Calculated properties

Q: What does PET-OMat-S (machine-learned potential) give for Hf8V3CrIr4 [Pm-3m, #221]?
A: The longitudinal wave velocity of the polycrystalline aggregate is 4.231 km s⁻¹, the polycrystalline transverse sound velocity is 2.132 km s⁻¹ and the Debye temperature derived from elastic moduli is 275.6 K.

Q: What does r2SCAN give for Ag2AuSb4 [C2/m, #12] (-0.5% biaxial strain parallel to (001))?
A: The largest Au–ligand distance in the first coordination shell is 2.919 Å and the (001) out-of-plane strain is 0.679 %.

Task: estimate the r2SCAN result for Ba3Mg4Zn2Sb6 [P31m, #157] (-0.8% [11-20] uniaxial strain).
Answer: average electron effective mass 0.32 m0

Task: estimate the HSE06+D3 result for CH5NS2 [Pc, #7] (under an applied pressure of 4 GPa).
Answer: lattice constant a 3.777 Å, lattice parameter b 5.183 Å, lattice parameter c 9.956 Å, volumetric mass density 1.622 g/cm3 and average nearest-neighbor distance 1.184 Å

Task: estimate the PET-MAD-S 1.6 (machine-learned potential) result for InAlB2P4 [P3m1] (-4.5% biaxial strain in the (0001) plane).
Answer: strain-induced change in total energy 35.90 meV/atom and mean in-plane stress σ∥ (positive = tensile) -7.193 GPa

Task: estimate the PBEsol result for Sn3P4 [P-43m, #215] (under an applied pressure of 2 GPa).
Answer: cell volume per atom 23 Å³ per atom

Q: What does PET-OMat-S (machine-learned potential) give for CaMgTeSO8 [P3m1]?
A: The cell volume per atom is 15 Å³ per atom.

Task: estimate the rev-vdW-DF2 result for MoSn2S4Se2 [P-3m1, #164].
Answer: cell volume per atom 22 Å³ per atom

Q: What does HSE06+D3(BJ) give for NbTiMoS6 [P3m1, #156] (+1% biaxial strain parallel to (0001))?
A: The cell volume per atom is 18 Å³ per atom.

Task: estimate the r2SCANh result for Ni2GeO4 [Fd-3m] (+3% uniaxial strain along [110]).
Answer: net magnetization 0.6 μB/atom

Task: estimate the HSE06+D3 result for CSe2 (carbon diselenide) [P4_2/mnm, #136].
Answer: calculated E_gap 3.3 eV

Q: What does HSE06 give for LiNbO2 [P63/mmc] (-2.4% uniaxial strain along [11-20])?
A: The lattice constant a is 2.887 Å, the lattice parameter c is 10.45 Å, the volumetric mass density is 5.902 g/cm3, the average nearest-neighbor distance is 2.087 Å, the minimum distance from O to its nearest neighbors is 2.081 Å and the largest O–ligand distance in the first coordination shell is 2.138 Å.
Experimentally, unstrained LiNbO2 (P63/mmc) has a = 2.9, c = 10.46 Å (experimental value quoted from earlier work).